Calculated properties

r2SCAN run on CdTe in P42/mnm finished: mean atomic volume = 37 Å^3/atom; vs measured: CdTe (F-43m): volume 34.01 Å³/atom (diffraction)
HSE06 run on MgAl2Se4 in I422 finished: theoretical min. direct gap = 1.555 eV
LDA (VWN) run on SnCoSi in #216, constrained to the CoAlSi lattice finished: total magnetic moment per atom = 0.0 μB per atom
AM05 run on RhPt2Ge2 in P-3m1 finished: mean atomic volume = 16 Å^3/atom
PBEsol+D3 run on Li2Se in #43 finished: mean atomic volume = 16 Å^3/atom; vs measured: Li2Se (Fm-3m): volume 18.05 Å³/atom (diffraction)
HSE06 run on Ca3SnSe4 in P4/mmm, at 1 GPa finished: unit-cell parameter a = 4.192 Å, lattice parameter c = 11.90 Å, density ρ = 4.407 g/cc, average nearest-neighbor distance ⟨d_NN⟩ = 2.959 Å, minimum first-shell distance around Se = 2.950 Å, longest Se–X distance (X = first-shell neighbor) = 2.999 Å
MACE-MPA-0 (machine-learned potential) run on RuSrBa2O6 in #148 (remark: not the ground state) finished: second-order elastic constant C44 = 22.54 GPa, Poisson's ratio (Hill) = 0.426, longitudinal wave speed c_L in a polycrystal = 4.491 km/s, polycrystalline shear wave velocity = 1.610 km/s, Debye temperature from elastic constants = 215.5 K
MACE-MPA-0 (machine-learned potential) run on B5N2P2As in #119, -2% strain applied along the [001] axis finished: mean atomic volume = 10 Å^3/atom
MACE-MPA-0 (machine-learned potential) run on Cd2Be2S3Se in Amm2, at 7.5 GPa finished: mean atomic volume = 19 Å^3/atom
PBE0+SOC run on RbNa2AgSO in Pmn21 (remark: doubtful: the cell and its end members may not have kept one structure) finished: ΔH_mix relative to RbNa2AgO2 (Pnnm) and RbNa2AgS2 (Pnnm) = 19.15 meV atom⁻¹
MACE-MPA-0 (machine-learned potential) run on TiHf2N in #194 finished: frequency of the lowest Γ-point optical mode (negative values denote imaginary frequencies) = 37.09 cm⁻¹
PET-MAD-S 1.6 (machine-learned potential) run on FeSi in #221, +1% equibiaxial strain in (111) finished: frequency of the lowest Γ-point optical mode (negative values denote imaginary frequencies) = 324.3 cm⁻¹
r2SCAN run on Cu2CdSiS2TeSe in P1 (remark: doubtful) finished: m_h* (harmonic average over directions) = 0.410 mₑ
HSE06 run on HgMn2Mg3Te6 in #156 (remark: not the ground state) finished: maximum local spin moment = 4.683 μB
SevenNet-0 (machine-learned potential) run on Ti2MnB2 in Cmmm finished: frequency of the lowest Γ-point optical mode (negative values denote imaginary frequencies) = 183.1 cm⁻¹
HSE03 run on L12 GaFe3 in #221, -2% equibiaxial strain in (001) finished: frequency of the lowest Γ-point optical mode (negative values denote imaginary frequencies) = 179.1 cm⁻¹